Computed values

Compound, Space group, Case, Method, Remark, Result, observed
As4Se5, P21/m, at 3 GPa, HSE06+D3(BJ), -, volume 23 Å³ per atom, -
Ag2Ga2SSe3, C2, -, MS2, doubtful: it includes the strain energy of another functional's geometry, formation energy -0.4 eV per atom, -
KNaSn2Bi2, P4mm, -, PET-MAD-S 1.6 (machine-learned potential), without LO-TO splitting, highest zone-center phonon frequency 130 cm⁻¹, -
In3Al2P3As2, Imm2, -, N12, -, volume 24 Å³ per atom, -
In2Al3P2Sb3, R3m, -, HSE06 hybrid DFT, -, calculated smallest direct gap 0.191 eV, -
TiNb, Fd-3m, -, r2SCAN meta-GGA, -, lowest optical phonon at the zone centre (negative if imaginary) 73.74 cm⁻¹, -
LaLiAuAg, R3m, -, DFT (PBEsol), without LO-TO splitting, highest zone-center phonon frequency 339 cm⁻¹, -
YGa, Cmcm, -, DFT (PBEsol), without LO-TO splitting, highest zone-center phonon frequency 204 cm⁻¹, -
SrCu4P2, R-3m, -, MACE-MPA-0 (machine-learned potential), without LO-TO splitting, highest zone-center phonon frequency 260 cm⁻¹, -
NiIr7, Fm-3m, -, HSE06 hybrid DFT, without LO-TO splitting, highest zone-center phonon frequency 215 cm⁻¹, -
HfCo2Cu, P4/mmm, -, r2SCAN meta-GGA, -, density 11.65 g/cm³; mean distance to the nearest neighbour 2.593 Å; lattice constant a 3.829 Å; lattice constant c 3.499 Å; mean distance from the Co site to its 12 nearest neighbours 2.631 Å, -
GeSi10C, P3m1, -3% biaxial strain in the (0001) plane, DFT-LDA, -, volume 17 Å³ per atom, -
zinc-blende BP, F-43m, "+2% uniaxial strain along [110], other dimensions held", HSE06 hybrid DFT, -, calculated smallest direct gap 4.098 eV, "BP (F-43m): smallest direct gap = 4.25 eV (film, photo- and electroreflectance)"
MgSn3O4, I4mm, -, r²SCAN+rVV10, -, hole mass (harmonic mean over directions) 1.447 m_e, -
MoCr7, I4/mmm, -, DFT (PBEsol), without LO-TO splitting, highest zone-center phonon frequency 325 cm⁻¹, -
stannic oxide, Pbca, +1% biaxial strain in the (001) plane, CAM-B3LYP, doubtful: this method may have relaxed the cell to another structure than the given one, lowest optical phonon at the zone centre (negative if imaginary) 70.10 cm⁻¹, -
Na3LiCu4S4, C2/m, -, HSE12s, -, volume 17 Å³ per atom, -
MgIn2Cl4, C2/m, -, HSE06 hybrid DFT, -, calculated band gap 3.0 eV, -
distrontium stannate, P21/m, at 4 GPa, TASK, -, calculated smallest direct gap 4.439 eV, "Sr2SnO4 (Cmce) at ambient pressure: optical gap = 4.6 eV (roughly, at an unstated temperature, by optical absorption)"
NbNi2, Immm, -, RPA@r²SCAN, -, formation energy -0.2 eV per atom, -
hafnium monoboride, P21/m, -, r2SCAN meta-GGA, -, lattice constant a 3.505 Å; lattice constant b 3.222 Å; lattice constant c 4.895 Å; density 12.18 g/cm³; mean distance to the nearest neighbour 2.209 Å; mean distance from Hf to its 7 nearest neighbours 2.548 Å, HfB (phase not stated): density = 12.8 g/cm³
Ti3S3Se2Te, R3, -, r²SCAN+D3(BJ), -, volume 21 Å³ per atom, -
Ca2Pd2Sn, Immm, -, DFT (PBEsol), -, resistivity at 300 K 16 μΩ cm, -
CdMg3Te4, R3m, -, AM05, -, calculated band gap 1.6 eV, "CdMg3Te4 (alloy, F-43m): band gap = 2.8 eV (film)"
Ti2NbIn, P4/mmm, -, r2SCAN meta-GGA, -, resistivity from phonons at 300 K (in the basal plane) 33.37 μΩ cm; resistivity from phonons at 300 K (along c) 83.64 μΩ cm; electron-phonon coupling constant λ 0.716; electrons' mean free path at 300 K 2.695 nm, -
MgZnSe2, P3m1, -, r2SCAN meta-GGA, -, mean lattice thermal conductivity at 300 K 14.10 W/(m K); lattice thermal conductivity across the c axis at 300 K 15.02 W/(m K); lattice thermal conductivity along the c axis at 300 K 12.27 W/(m K); mean lattice thermal conductivity at 300 K with a single isotope of each element 15.11 W/(m K), -
B3N2P, C222, -, DFT (PBEsol), -, bulk modulus 268 GPa, -
Cu2MgSiTe4, I-42m, -, r2SCAN meta-GGA, without LO-TO splitting, highest zone-center phonon frequency 353 cm⁻¹, -
YIrAl, P-62m, -, HSE06 hybrid DFT, -, bulk modulus 128 GPa, -
GeSiC, Imm2, -, PET-OMAD-S (machine-learned potential), -, lowest optical phonon at the zone centre (negative if imaginary) 151.1 cm⁻¹, -
hafnium trisulphide, P21/m, +2% uniaxial strain along [100], rVV10, -, lowest optical phonon at the zone centre (negative if imaginary) 64.34 cm⁻¹, -
Rh2IrSb, I4/mmm, on the lattice of Rh2CoSb, TASK, -, density of states within about 0.2 eV of the Fermi level 1.302 states/eV per atom; mean Fermi velocity 2.419 10⁵ m/s, -